Simulation summary

Task: estimate the DFT (LDA) result for FeCoNi (P3m1) (+0.5% biaxial strain in the (0001) plane).
Answer: density of states within about 0.2 eV of the Fermi level 1.298 states/eV per atom, mean Fermi velocity 2.333 10⁵ m/s, spin polarisation near the Fermi level -67.78 % and largest spin moment on one atom 2.469 μB

Q: What does DFT (LDA) give for Ge2ScSbTe5 (R3m) (remark: doubtful)?
A: The density of states within about 0.2 eV of the Fermi level is 0.133 states/eV per atom.

Task: estimate the AM05 result for cubic ReO3 (remark: doubtful).
Answer: density of states within about 0.2 eV of the Fermi level 0.218 states/eV per atom

Task: estimate the DFT (PBE) result for a sheet of NbW2S6 (+1% biaxial strain in its plane).
Answer: density of states within about 0.2 eV of the Fermi level 0.316 states/eV per atom

Q: What does DFT (r2SCAN) give for SnGeSi (Imm2, no. 44) (under uniaxial strain of +1% in the [100] direction) (remark: doubtful)?
A: The density of states within about 0.2 eV of the Fermi level is 0.026 states/eV per atom.

Q: What does DFT (PBEsol) give for a two-dimensional (2D) nanosheet of TiSe2?
A: The density of states within about 0.2 eV of the Fermi level is 0.312 states/eV per atom.

Task: estimate the DFT (PBEsol) result for Sc2ZnPb (P4/mmm, no. 123) (under uniaxial strain of +4.5% in the [100] direction).
Answer: density of states within about 0.2 eV of the Fermi level 0.692 states/eV per atom, mean Fermi velocity 3.009 10⁵ m/s, energy relative to the unstrained cell 0.621 meV/atom and uniaxial stress, positive in tension -0.353 GPa

Q: What does DFT (PBEsol) give for CoPd3 (P4/mmm) (at 16 GPa)?
A: The density of states within about 0.2 eV of the Fermi level is 0.916 states/eV per atom, the mean Fermi velocity is 3.945 10⁵ m/s, the spin polarisation near the Fermi level is -47.47 % and the largest spin moment on one atom is 1.951 μB.
Experiment gives CoPd3 (alloy, Fm-3m) at ambient pressure an ordered moment of 2 μB (for Co, neutron diffuse scattering).

Q: What does DFT (PBE) give for ZrMoN2 (R-3m, no. 166)?
A: The density of states within about 0.2 eV of the Fermi level is 0.545 states/eV per atom, the mean Fermi velocity is 4.751 10⁵ m/s, the shear modulus (Hill average) is 117.0 GPa, the Young's modulus (Hill average) is 308.4 GPa, the elastic constant C11 is 414.4 GPa and the elastic constant C12 is 207.5 GPa.

Q: What does PBE+D3(BJ) give for LaTl2 (P63/mmc)?
A: The density of states within about 0.2 eV of the Fermi level is 0.584 states/eV per atom.

Q: What does DFT (PBE) give for FeCoPt2 (Cmmm)?
A: The density of states within about 0.2 eV of the Fermi level is 0.940 states/eV per atom, the mean Fermi velocity is 3.259 10⁵ m/s, the spin polarisation near the Fermi level is -58.61 %, the largest spin moment on one atom is 3.018 μB, the Drude plasma energy (mean over directions) is 6.187 eV and the resistivity times mean free path, ρλ (mean over directions) is 7.974 10⁻¹⁶ Ω m².

Q: What does r²SCAN+rVV10 give for CdIn2HfO6 (P-6m2, no. 187)?
A: The density of states within about 0.2 eV of the Fermi level is 0.106 states/eV per atom.

Q: What does DFT (PBEsol) give for a two-dimensional (2D) nanosheet of Ta2SiTe2?
A: The density of states within about 0.2 eV of the Fermi level is 0.280 states/eV per atom and the mean in-plane Young's modulus of the sheet is 120.7 N/m.

Task: estimate the SCAN result for ordered W0.5Mo0.5 (Cmmm, no. 65).
Answer: density of states within about 0.2 eV of the Fermi level 0.473 states/eV per atom and mean Fermi velocity 8.424 10⁵ m/s

Task: estimate the DFT (r2SCAN) result for ZnIn2SiO6 (P4/mmm, no. 123).
Answer: density of states within about 0.2 eV of the Fermi level 0.114 states/eV per atom

Q: What does DFT (PBEsol) give for ReSnS2Se2 (P3m1, no. 156)?
A: The density of states within about 0.2 eV of the Fermi level is 0.512 states/eV per atom.